Computed values

Mg2CuCd (Fm-3m) | PBE | density of electronic states g(E) within roughly 0.2 eV on either side of the Fermi level 0.285 states/eV per atom | mean magnitude of the group velocity on the Fermi surface 12.15 10⁵ m/s
Na<sub>3</sub>WN<sub>3</sub> (Cc), (010) in-plane biaxial strain of +0.5% | r2SCAN | m<sub>e</sub>* 0.77 m_e
W2MoN3 (P3m1) | PBE | density of electronic states g(E) within roughly 0.4 eV on either side of the Fermi level 0.695 states/eV per atom
Ti<sub>2</sub>N<sub>2</sub>ClBr (Pmm2), (001) in-plane biaxial strain of +0.75% | HSE06 | theoretical band gap E<sub>g</sub> 1.50 eV
MgCu<sub>2</sub>Se<sub>2</sub> (P-4m2) | r2SCAN | atomic volume 19.6 Å3/atom
BaSrZrNbO6 (P4mm), +1.2% biaxial strain in the (100) plane | PET-OMAD-S (machine-learned potential) | strain energy 4.402 meV/atom | mean in-plane stress σ<sub>∥</sub> (positive = tensile) 4.176 GPa
SiSn (P2/c) | PBE | formation enthalpy 0.29 eV/atom
CdHgC2S6 (R-3) | PBE | formation enthalpy 0.13 eV/atom
Nb3CN2 (C2/m) | PBE | atomic volume 11.1 Å3/atom
Cs<sub>2</sub>PbF<sub>6</sub> (Fm-3m), constrained to the Cs<sub>2</sub>GeF<sub>6</sub> lattice | PBE | ⟨d<sub>NN</sub>⟩ 2.358 Å | ⟨d⟩ from the Pb site to its 6 NNs 2.103 Å
Mn3AlC (Pm-3m), at 5 GPa | PBE | unit cell dimension a 3.774 Å | mass per unit volume 6.294 g cm⁻³ | ⟨d<sub>NN</sub>⟩ 2.044 Å | minimum distance from Al to its nearest neighbors 2.669 Å | maximum distance from Al to its first-shell neighbors 2.669 Å | (V − V<sub>0</sub>)/V<sub>0</sub> -2.241 %; vs expt.: Mn3AlC (cubic antiperovskite, Pm-3m) at ambient pressure: a = 3.856 Å
Zr<sub>4</sub>WC<sub>5</sub> (R-3m) | PBEsol | atomic volume 12.1 Å3/atom
rhombohedral KAsF6 (R-3), -1.5% uniaxial strain along [11-20] | PET-MAD-S 1.6 (machine-learned potential) | atomic volume 13.6 Å3/atom; vs expt.: unstrained KAsF6 (R-3): volume 14.17 Å³/atom (291 K, diffraction)
NbTi<sub>3</sub>O<sub>8</sub> (C2/m), (100) in-plane biaxial strain of +2.4% | r2SCAN | strain energy 12.01 meV/atom | mean in-plane stress σ<sub>∥</sub> (positive = tensile) 7.686 GPa
rock salt zinc monoxide, (111) in-plane biaxial strain of -2% | PBE (remark: without LO-TO splitting) | highest phonon wavenumber at q = 0 (without LO–TO splitting) 242 cm^-1; vs expt.: ZnO (P63mc): highest zone-centre phonon 552 cm⁻¹ (the silent B1 mode, at 10 K, by inelastic neutron scattering, on a single crystal)
MoP (P-6m2), -1% biaxial strain in the (0001) plane | PBE | atomic volume 14.4 Å3/atom; vs expt.: unstrained MoP (P-6m2): volume 14.35 Å³/atom (diffraction)
cubic perovskite barium metatitanate | PBEsol | relative energy E<sub>rel</sub> (reference: R3m structure) 5.15 meV/atom
InGa<sub>2</sub>SbAs<sub>2</sub> (P3m1) | TPSS (remark: doubtful) | density of electronic states g(E) within roughly 0.2 eV on either side of the Fermi level 0.020 states/eV per atom
NbN (I41md) | r2SCAN | G<sub>VRH</sub> 245.1 GPa | Young's modulus (Voigt–Reuss–Hill average) 589.9 GPa | elastic modulus C<sub>11</sub> 727.0 GPa | elastic modulus C<sub>12</sub> 150.6 GPa | elastic modulus C<sub>13</sub> 146.8 GPa; vs expt.: NbN (hexagonal epsilon-NbN, P63/mmc): shear modulus 200.5 GPa (ceramic, 300 K, ultrasonic interferometry); NbN (ε, hexagonal, P63/mmc): Young's modulus 480 GPa
GeSiO4 (Cmmm), on the lattice of SnSiO4 | PBEsol (remark: without LO-TO splitting) | highest phonon wavenumber at q = 0 (without LO–TO splitting) 710 cm^-1
Na<sub>2</sub>AuP (Cmcm) | PET-MAD-S 1.6 (machine-learned potential) (remark: without LO-TO splitting) | highest phonon wavenumber at q = 0 (without LO–TO splitting) 345 cm^-1
TiMo<sub>3</sub>N<sub>2</sub> (Imm2), (001) in-plane biaxial strain of -1% | PBE | maximum distance from Mo to its first-shell neighbors 2.140 Å | lattice strain Δd/d<sub>0</sub> of the (001) planes 0.827 %
GaB<sub>2</sub>N<sub>2</sub>As (P3m1), at a pressure of 7.5 GPa | PBE | atomic volume 10.2 Å3/atom
Ti<sub>2</sub>TaNbCo<sub>8</sub> (R3m) | MACE-MPA-0 (machine-learned potential) | formation enthalpy -0.25 eV/atom
BiAlO<sub>3</sub> (I4/mcm) | HSE06 | theoretical band gap E<sub>g</sub> 2.63 eV
MnFeGe<sub>2</sub> (P2<sub>1</sub>), uniaxial strain ε = -0.8% along [100] | PET-OMat-S (machine-learned potential) | atomic volume 13.1 Å3/atom
Al<sub>2</sub>SeS (P-6m2) | PBE+D3(BJ) (remark: without LO-TO splitting) | highest phonon wavenumber at q = 0 (without LO–TO splitting) 484 cm^-1
SrCaTi<sub>2</sub>O<sub>6</sub> (I-42m), +1.6% equibiaxial strain in (001), other strain components zero | LDA (remark: doubtful) | hole effective mass m<sub>h</sub>* harmonically averaged over directions 1.787 m_e
Cd<sub>5</sub>Ga<sub>3</sub> (Pmmm), (010) in-plane biaxial strain of +2% | PBEsol | maximum distance from Ga to its first-shell neighbors 3.404 Å | lattice strain Δd/d<sub>0</sub> of the (010) planes -1.923 %
SnGe (C2/m), (001) in-plane biaxial strain of +2.25% | PBEsol | unit cell dimension a 6.317 Å | unit-cell edge length b 5.669 Å | unit-cell edge length c 5.920 Å | mass per unit volume 6.844 g cm⁻³ | ⟨d<sub>NN</sub>⟩ 2.768 Å | minimum distance from Sn to its nearest neighbors 2.898 Å
KLaTi2O6 (Pmm2) | HSE06 | theoretical band gap E<sub>g</sub> 3.63 eV
TiSiC<sub>2</sub> (P6<sub>3</sub>mc) | PBE | unit cell dimension a 3.237 Å | unit-cell edge length c 10.42 Å | mass per unit volume 3.511 g cm⁻³ | ⟨d<sub>NN</sub>⟩ 1.925 Å | minimum distance from C to its nearest neighbors 1.886 Å | maximum distance from C to its first-shell neighbors 2.121 Å